Calculated properties

Calculations on MnAl2Te4 (space group I-42m) with HSEsol yield a net magnetic moment of 0.00 μB/atom.
Calculations on Ba2CuTeO6 (space group I4/mmm) with GGA-PBE yield a net magnetic moment of 0.10 μB/atom.
With GGA-PBEsol, we obtain for LiNiO2 (space group C2/m) (+4.5% (100) biaxial strain) a net magnetic moment of 0.25 μB/atom.
Calculations on CuAl2-type CrSb2 (alternating spin-up and spin-down (100) planes) with GGA-PBE yield a net magnetic moment of 0.00 μB/atom. In experiments on CrSb2 (I4/mcm), the saturation moment per atom is 0.4 μB (saturation moment).
Calculations on CoAg (space group R-3m) with GGA-PBEsol yield a net magnetic moment of 0.84 μB/atom.
With r²SCAN, we obtain for Mn2Sb2Sn4O13 (space group Imm2) a net magnetic moment of 0.29 μB/atom.
With GGA-PBE, we obtain for MnV2O4 (space group Fd-3m) (remark: not the ground state) a net magnetic moment of 1.26 μB/atom. Measurements on it find a saturation moment per atom of 0.293 μB (spinel, 4 K).
With rSCAN, we obtain for spinel CdCr2O4 (space group Fd-3m) a net magnetic moment of 0.86 μB/atom.
With AM05, we obtain for Mn3FePd3Ni (space group Imm2) (uniaxial [100] strain of +3%) (remark: not the ground state) a net magnetic moment of 2.04 μB/atom.
Calculations on Pd3Co3Si2 (space group Pmmm) with GGA-PBEsol yield a net magnetic moment of 0.40 μB/atom.
Calculations on Mn2ReCSn (space group P4/mmm) (+0.5% (001) biaxial strain) with GGA-PBE yield a net magnetic moment of 0.53 μB/atom.
Calculations on MnNi2Cu2 (space group I4/mmm) with GGA-PBEsol yield a net magnetic moment of 0.79 μB/atom.
Calculations on CrTiHfN3 (space group Imm2) (+1% (001) biaxial strain) with BLYP yield a net magnetic moment of 0.32 μB/atom.
Calculations on FeAl2O4F (space group P1) with PBE+U yield a net magnetic moment of 0.21 μB/atom.
With GGA-PBE, we obtain for cubic perovskite KNiF3 (space group Pm-3m) (+0.75% biaxial strain in the (001) plane) (remark: not the ground state) a net magnetic moment of 0.40 μB/atom.
With PBE+U, we obtain for ordered Ba0.5Sr0.5MnO3 (space group P63/mmc) a net magnetic moment of 0.00 μB/atom.